Co4NiSi10 [R-3m] was studied in PET-OMat-S (machine-learned potential), where its elastic constant C44 equals 61.35 GPa.
Within Stillinger-Weber (force field), Cd3Hg2S4Se [R3m] is found to have an elastic constant C44 of 28.42 GPa, a Poisson's ratio (Hill average) of 0.281, a longitudinal speed of sound in a polycrystal of 4.110 km/s, a transverse speed of sound in a polycrystal of 2.268 km/s and an elastic Debye temperature of 255.7 K.
Within SevenNet-l3i5 (machine-learned potential), CoAgAl₂ [P4/mmm] is found to have an elastic constant C44 of 20.28 GPa, a Poisson's ratio (Hill average) of 0.381, a longitudinal speed of sound in a polycrystal of 5.159 km/s, a transverse speed of sound in a polycrystal of 2.265 km/s and an elastic Debye temperature of 315.5 K.
Within PET-MAD-S 1.6 (machine-learned potential), InGa₂Al₂P₅ [R3m] is found to have an elastic constant C44 of 38.26 GPa, a Poisson's ratio (Hill average) of 0.259, a Vickers hardness (empirical estimate) of 6.585 GPa, a longitudinal speed of sound in a polycrystal of 6.111 km/s, a transverse speed of sound in a polycrystal of 3.485 km/s and an elastic Debye temperature of 415.2 K.
KLiNb2Se4 [P-3m1] was studied in SevenNet-0 (machine-learned potential), where its elastic constant C44 equals 22.18 GPa, its Poisson's ratio (Hill average) equals 0.312, its longitudinal speed of sound in a polycrystal equals 4.309 km/s, its transverse speed of sound in a polycrystal equals 2.251 km/s and its elastic Debye temperature equals 272.3 K.
Hg₂SeTe [P4̄m2] was studied in PET-OMAD-S (machine-learned potential), where its elastic constant C44 equals 16.86 GPa, its Poisson's ratio (Hill average) equals 0.373, its longitudinal speed of sound in a polycrystal equals 2.785 km/s, its transverse speed of sound in a polycrystal equals 1.251 km/s and its elastic Debye temperature equals 132.8 K.
Na₂Mg₃Te₄ [P4̄3m] was studied in AM05, where its elastic constant C44 equals 7.03 GPa.
FeCo₂Ni [P4mm] was studied in EAM (force field), where its elastic constant C44 equals 106.3 GPa, its Poisson's ratio (Hill average) equals 0.338, its longitudinal speed of sound in a polycrystal equals 5.256 km/s, its transverse speed of sound in a polycrystal equals 2.597 km/s and its elastic Debye temperature equals 388.1 K.
Pt2NBr [P-4m2] was studied in MACE-MPA-0 (machine-learned potential) (remark: doubtful: it relaxed to a cell whose proportions differ from the given one's by over 8%), where its elastic constant C44 equals 9.79 GPa and its Poisson's ratio (Hill average) equals 0.409.
SiSn [P63mc] was studied in SevenNet-l3i5 (machine-learned potential), where its elastic constant C44 equals 23.83 GPa, its Poisson's ratio (Hill average) equals 0.275, its Vickers hardness (empirical estimate) equals 3.995 GPa, its longitudinal speed of sound in a polycrystal equals 4.444 km/s, its transverse speed of sound in a polycrystal equals 2.475 km/s and its elastic Debye temperature equals 269.5 K.
Within PET-OMat-S (machine-learned potential), NbSiC₂ [P3m1] is found to have an elastic constant C44 of 21.02 GPa and a Poisson's ratio (Hill average) of 0.358.
Within DFT-LDA, BiSbSTe₂ [R3m] is found to have an elastic constant C44 of 26.50 GPa and a Poisson's ratio (Hill average) of 0.247.
Within DFT (PBE), NiSi2 [Fm-3m] is found to have an elastic constant C44 of 70.00 GPa, a Poisson's ratio (Hill average) of 0.351, a longitudinal speed of sound in a polycrystal of 6.646 km/s, a transverse speed of sound in a polycrystal of 3.185 km/s and an elastic Debye temperature of 448.4 K.
RuNiCu [P3m1] was studied in SevenNet-0 (machine-learned potential), where its elastic constant C44 equals 54.85 GPa, its Poisson's ratio (Hill average) equals 0.366, its longitudinal speed of sound in a polycrystal equals 4.754 km/s, its transverse speed of sound in a polycrystal equals 2.188 km/s and its elastic Debye temperature equals 317.8 K.
Ta2MoN3 [P-6m2] was studied in SevenNet-l3i5 (machine-learned potential), where its elastic constant C44 equals 87.73 GPa, its Poisson's ratio (Hill average) equals 0.332, its longitudinal speed of sound in a polycrystal equals 6.217 km/s, its transverse speed of sound in a polycrystal equals 3.121 km/s and its elastic Debye temperature equals 473.2 K.
tungsten dioxide [P6₃/mmc] was studied in PET-MAD-S 1.6+D3(BJ) (machine-learned potential), where its elastic constant C44 equals 12.69 GPa and its Poisson's ratio (Hill average) equals 0.228.
Within PET-OMat-S (machine-learned potential), Y6ScInN8 [R-3m] is found to have an elastic constant C44 of 95.64 GPa, a Poisson's ratio (Hill average) of 0.230, a longitudinal speed of sound in a polycrystal of 7.091 km/s, a transverse speed of sound in a polycrystal of 4.199 km/s and an elastic Debye temperature of 573.1 K.
Within SevenNet-0 (machine-learned potential), HfSiC₂ [P3m1] is found to have an elastic constant C44 of 37.09 GPa, a Poisson's ratio (Hill average) of 0.358, a longitudinal speed of sound in a polycrystal of 6.114 km/s, a transverse speed of sound in a polycrystal of 2.876 km/s and an elastic Debye temperature of 410.1 K.
Within MACE-MPA-0 (machine-learned potential), WCr₃N₄ [P6̄m2] is found to have an elastic constant C44 of 119.6 GPa, a Poisson's ratio (Hill average) of 0.295, a longitudinal speed of sound in a polycrystal of 7.013 km/s, a transverse speed of sound in a polycrystal of 3.780 km/s and an elastic Debye temperature of 607.3 K.
Within MACE-MPA-0 (machine-learned potential), Fe₅CuSe₆ [R3̄] is found to have an elastic constant C44 of 27.72 GPa, a Poisson's ratio (Hill average) of 0.272, a longitudinal speed of sound in a polycrystal of 3.686 km/s, a transverse speed of sound in a polycrystal of 2.064 km/s and an elastic Debye temperature of 270.4 K.
Measurements on Ag (Fm-3m) find a C44 of 45.4 GPa (fcc, single crystal, 298 K, adiabatic), a Poisson's ratio of 0.38 (298 K), a longitudinal speed of sound of 3.65 km/s (isotropic), a transverse speed of sound of 1610 m/s, or 1.61 km/s (298 K) and a Debye temperature of 227 K (from the heat capacity). Ag [Fm-3m] was studied in rev-vdW-DF2, where its elastic constant C44 equals 46.45 GPa, its Poisson's ratio (Hill average) equals 0.363, its longitudinal speed of sound in a polycrystal equals 3.698 km/s, its transverse speed of sound in a polycrystal equals 1.714 km/s and its elastic Debye temperature equals 221.4 K.
Within rigid-ion Morse (force field), NiMgTi₂O₆ [R3] is found to have an elastic constant C44 of 58.60 GPa, a Poisson's ratio (Hill average) of 0.294, a longitudinal speed of sound in a polycrystal of 7.983 km/s, a transverse speed of sound in a polycrystal of 4.312 km/s and an elastic Debye temperature of 654.8 K.
Within PET-OMat-S (machine-learned potential), InGa4P5 [R3m] is found to have an elastic constant C44 of 38.98 GPa, a Poisson's ratio (Hill average) of 0.246, a Vickers hardness (empirical estimate) of 6.591 GPa, a longitudinal speed of sound in a polycrystal of 5.585 km/s, a transverse speed of sound in a polycrystal of 3.243 km/s and an elastic Debye temperature of 382.6 K.
Within PET-MAD-S 1.6 (machine-learned potential), NbRe₃S₄Te₄ [R3m] is found to have an elastic constant C44 of 20.42 GPa, a Poisson's ratio (Hill average) of 0.321, a longitudinal speed of sound in a polycrystal of 3.480 km/s, a transverse speed of sound in a polycrystal of 1.788 km/s and an elastic Debye temperature of 212.3 K.
Within SevenNet-0 (machine-learned potential), CdHgSe₂ [P3m1] is found to have an elastic constant C44 of 9.47 GPa, a Poisson's ratio (Hill average) of 0.386, a longitudinal speed of sound in a polycrystal of 2.973 km/s, a transverse speed of sound in a polycrystal of 1.281 km/s and an elastic Debye temperature of 138.0 K.
Within PET-OMat-S (machine-learned potential), lithium indium telluride [R3m] is found to have an elastic constant C44 of 1.37 GPa, a Poisson's ratio (Hill average) of 0.421, a longitudinal speed of sound in a polycrystal of 2.328 km/s, a transverse speed of sound in a polycrystal of 0.858 km/s and an elastic Debye temperature of 89.44 K.
In experiments on MgTiO3 (R-3), the Debye temperature is 687 K (from elastic constants, from the density and sound velocities measured by Liebermann). In experiments on MgTiO3 (ilmenite structure, R-3), the longitudinal speed of sound is 8.38 km/s (polycrystal) and the transverse speed of sound is 4.49 km/s (polycrystal). Within rigid-ion Morse (force field), LiNbO3-type MgTiO3 [R3c] is found to have an elastic constant C44 of 97.92 GPa, a Poisson's ratio (Hill average) of 0.274, a longitudinal speed of sound in a polycrystal of 9.265 km/s, a transverse speed of sound in a polycrystal of 5.170 km/s and an elastic Debye temperature of 788.0 K.
Within SevenNet-0 (machine-learned potential), MgZn₄O₅ [R3m] is found to have an elastic constant C44 of 33.16 GPa.
ScTaFe3Pt3 [P-4m2] was studied in PET-OMat-S (machine-learned potential), where its elastic constant C44 equals 88.87 GPa.
TiMo3Co8 [P-4m2] was studied in MACE-MPA-0 (machine-learned potential), where its elastic constant C44 equals 77.43 GPa, its Poisson's ratio (Hill average) equals 0.315, its longitudinal speed of sound in a polycrystal equals 5.555 km/s, its transverse speed of sound in a polycrystal equals 2.889 km/s and its elastic Debye temperature equals 418.2 K.
Zn4TeSe3 [R3m] was studied in MACE-MPA-0+D3(BJ) (machine-learned potential), where its elastic constant C44 equals 19.42 GPa.
When Rh (Fm-3m) is measured, the Poisson's ratio is 0.27, the longitudinal speed of sound is 6.194 km/s (298 K), the transverse speed of sound is 3.64 km/s and the Debye temperature is 528.6 K (polycrystal, calorimetric, adiabatic calorimetry at 1.4-4.2 K). hexagonal close-packed rhodium was studied in GFN1-xTB (tight binding), where its elastic constant C44 equals 15.53 GPa, its Poisson's ratio (Hill average) equals 0.404, its longitudinal speed of sound in a polycrystal equals 4.526 km/s, its transverse speed of sound in a polycrystal equals 1.815 km/s and its elastic Debye temperature equals 251.7 K.